First-principles data

NiAs-type AlAs by DFT-LDA => cell volume per atom 17.7 Å3/atom; vs measured: AlAs (F-43m): volume = 22.67 Å³/atom (diffraction)
tetragonal Ag2CdTe4V (space group I-42m, no. 121), -0.5% uniaxial strain along [001] by HISS (remark: doubtful: it relaxed to a cell whose proportions differ from the given one's by over 8%) => cell volume per atom 32.2 Å3/atom
orthorhombic BaBi2OSr3 (space group Immm, no. 71) by r²SCAN+rVV10 => cell volume per atom 32.9 Å3/atom
HfNbInAl (space group P4mm) by DFT (PBEsol) => cell volume per atom 18.6 Å3/atom
α-CTa2 (space group P-3m1, no. 164) by MACE-MPA-0 (machine-learned potential) => cell volume per atom 13.8 Å3/atom; vs measured: volume = 13.77 Å³/atom (293 K, diffraction)
tetragonal AgHf2W (space group P4/mmm, no. 123) by rev-vdW-DF2 => cell volume per atom 18.8 Å3/atom
LiYSe2 (space group P3m1) by DFT (r2SCAN) => cell volume per atom 25.3 Å3/atom
tetragonal AgK2NaO2 (space group P-4m2, no. 115) by DFT (PBEsol) => cell volume per atom 16.6 Å3/atom
D03 Fe3Si, -0.8% uniaxial strain along [001] by DFT (r2SCAN) => cell volume per atom 11.1 Å3/atom; vs measured: unstrained Fe3Si (Fm-3m): volume = 11.24 Å³/atom (diffraction)
tetragonal Bi2O2Se (space group I4/mmm, no. 139) by DFT (r2SCAN) => cell volume per atom 18.6 Å3/atom; vs measured: volume = 18.49 Å³/atom (diffraction)
monoclinic CSi6Sn (space group Cm, no. 8) by HISS => cell volume per atom 18.3 Å3/atom
AgIn2PSe2 (space group I-4m2), -0.5% biaxial strain in the (001) plane by PET-MAD-S 1.6 (machine-learned potential) => cell volume per atom 27.1 Å3/atom